First-principles data

1. cassiterite (tin(IV) oxide), (101) slab, 5.3 Å thick layer: GGA-PBEsol electron affinity 6.42 eV [measured: SnO2 (P42/mnm): electron affinity = 4.8 eV]
2. monoclinic Cu₂K₂GeS₄ (space group P2/c): r²SCANh calculated largest eigenvalue gap in the neighborhood of the Fermi level 2.462 eV, calculated energy gap between occupied and unoccupied states 2.462 eV [measured: Cu2K2GeS4 (monoclinic): band gap = 2.3 eV (single crystal)]
3. orthorhombic Pt₂YLa (space group Amm2), Ca on the La site, 1 of 6 replaced: HSE near-Fermi-level density of states (DOS, window half-width ≈ 0.4 eV) 0.537 states/eV per atom
4. orthorhombic Al₆NiRh₂Co₃ (space group Immm): HSE atomic volume 12.0 Å³ per atom
5. rhombohedral PtSrO₃(101̄1) slab (space group R3̄), 9.2 Å thick layer: BLYP calculated energy band gap 0.23 eV
6. Ca2PtAu (space group Fm-3m), neutral Pt vacancy, 32-atom cell, from the pure elements: PET-OMat-S (machine-learned potential) ΔEf 1.47 eV
7. hafnium diboride, film with its surfaces parallel to the (101̄1) planes, t ≈ 15 Å, outermost Hf atoms replaced with Zr: GGA-PBEsol work function φ 4.12 eV
8. cubic Ag₇Ni (space group Fm3̄m), Cd on the Ag site (next to 12 Ag), 1 of 28 replaced: GGA-PBEsol substitution energy E_sub -0.21 eV
9. rhombohedral Y₈Si₃Te₃Se (space group R3̄m), neutral interstitial H atom, 30-atom host supercell: HISS near-Fermi-level density of states (DOS, window half-width ≈ 0.4 eV) 0.293 states/eV per atom
10. copper(II) aluminate spinel: r²SCAN near-Fermi-level density of states (DOS, window half-width ≈ 0.4 eV) 0.426 states/eV per atom, spin polarization ratio near the Fermi energy -97.01 %, highest spin moment of any atom 0.672 Bohr magnetons
11. HfTaS2Se2 (space group Cm), sheet, 2 layers: rVV10 (remark: doubtful) work function φ 5.36 eV
12. monoclinic Ti₁₀SiGe (space group C2/m): PET-OMAD-S (machine-learned potential) arithmetic mean of the Voigt and Reuss shear moduli 40.11 GPa, Hill-averaged Young's modulus 107.4 GPa, highest zone-center phonon frequency of the computed cell 296.8 1/cm, enthalpy of mixing ΔH_mix from the Cmmm end members Ti₅Si and Ti₅Ge 0.873 meV/atom, Hill-averaged Poisson ratio 0.339, polycrystalline longitudinal sound velocity 5.680 km s⁻¹
13. orthorhombic InSc₃Y₂N₆ (space group Pmm2), neutral Sc self-interstitial, 24-atom host supercell: GGA-PBEsol calculated largest eigenvalue gap in the neighborhood of the Fermi level 0.216 eV, calculated energy gap between occupied and unoccupied states 0.000 eV
14. tetragonal Sc₂Ge (space group P4/nmm): DFT-LDA (remark: doubtful: it includes the strain energy of another functional's geometry) enthalpy of formation -0.73 eV/atom
15. TiMo3S2Te6 (space group P3m1), Bi substituting for Te (site 1 of 6), 1 in 24: r²SCAN near-Fermi-level density of states (DOS, window half-width ≈ 0.4 eV) 0.272 states/eV per atom
16. tetragonal Rh₃Ti₂(001) slab (space group I4/mmm), 7.5 Å thick layer: rev-vdW-DF2 near-Fermi-level density of states (DOS, window half-width ≈ 0.2 eV) 0.954 states/eV per atom
17. rhombohedral MnMgC₂O₆ (space group R3̄), S on the O site, 1 of 18 replaced: r²SCAN+rVV10 calculated largest eigenvalue gap in the neighborhood of the Fermi level 2.754 eV, calculated energy gap between occupied and unoccupied states 2.754 eV
18. La2Rh3Ge (space group P63/mmc): rev-vdW-DF2 near-Fermi-level density of states (DOS, window half-width ≈ 0.4 eV) 0.649 states/eV per atom
19. trigonal Zn₂Ni₃Hf (space group P3̄m1): DFT-LDA near-Fermi-level density of states (DOS, window half-width ≈ 0.4 eV) 0.591 states/eV per atom
20. BaHfSe3 (space group Cmcm), (001) surface, 7.8 Å film: BEEF-vdW calculated minimum vertical band gap 1.312 eV
21. orthorhombic Mo₂Nb₄Si₃Ge (space group Amm2): r²SCAN speed of sound (shear waves, polycrystal) 4.009 km s⁻¹, Debye temperature (elastic) 531.2 K
22. monoclinic Zn₂Ba₂PAsO(010) slab (space group Cm), 6.1 Å thick layer: GGA-PBEsol E_surf 0.84 J m-2
23. tetragonal FeTa₅ (space group P4/mmm): HSE (remark: doubtful: it includes the strain energy of another functional's geometry) enthalpy of formation 0.05 eV/atom
24. orthorhombic MgCa₂Se₃(100) slab (space group Immm), 6.1 Å thick layer: vdW-DF3-opt1 calculated minimum vertical band gap 0.374 eV
25. monoclinic Al₄Ga₄P₇As (space group Cm), Si on the P site (site 6 of 7), 1 of 21 replaced: r²SCAN+SOC (remark: doubtful: it includes the strain energy of another functional's geometry) substitution energy E_sub 2.73 eV
26. tetragonal TiSn₂O₄ (space group P4₂/mbc), W on the Sn site, 1 of 8 replaced: DD-RSH-CAM (remark: doubtful: the moment doesn't fit the electron count, so bands are partly filled on this k-mesh) calculated largest eigenvalue gap in the neighborhood of the Fermi level 0.347 eV, calculated energy gap between occupied and unoccupied states 0.000 eV, net spin magnetisation per cell 1 Bohr magnetons, highest spin moment of any atom 0.546 Bohr magnetons [measured: undoped TiSn2O4 (P42/mbc): band gap = 1.5 eV (powder, surface photovoltage spectroscopy)]
27. orthorhombic TiHfV₄O₁₀ (space group Amm2), neutral O vacancy (next to 2 Ti and 2 V), 48-atom supercell, referenced to the pure elements: GGA-PBEsol ΔEf 5.42 eV
28. Ta2TiNi3Al18 (space group C2): GGA-PBEsol enthalpy of formation -0.26 eV/atom
29. monoclinic Cu₂B₂S₃Se (space group C2): LC-ωPBE calculated largest eigenvalue gap in the neighborhood of the Fermi level 7.332 eV, calculated energy gap between occupied and unoccupied states 7.332 eV
30. tetragonal Co₂RuTa (space group I4/mmm): DFT-LDA near-Fermi-level density of states (DOS, window half-width ≈ 0.2 eV) 0.810 states/eV per atom, average electron speed at the Fermi level 3.077 10⁵ m/s
31. tetragonal ZnMgGe₂P₄ (space group I4̄): GGA-PBEsol elastic stiffness c33 106.4 GPa, elastic stiffness c44 51.64 GPa, highest zone-center phonon frequency of the computed cell 398.1 1/cm, Hill-averaged Poisson ratio 0.281, polycrystalline longitudinal sound velocity 5.961 km s⁻¹, speed of sound (shear waves, polycrystal) 3.288 km s⁻¹
32. rhombohedral AlZnPdBa (space group R3m), neutral Pd-on-Al antisite, 32-atom host supercell: GGA-PBEsol near-Fermi-level density of states (DOS, window half-width ≈ 0.4 eV) 0.676 states/eV per atom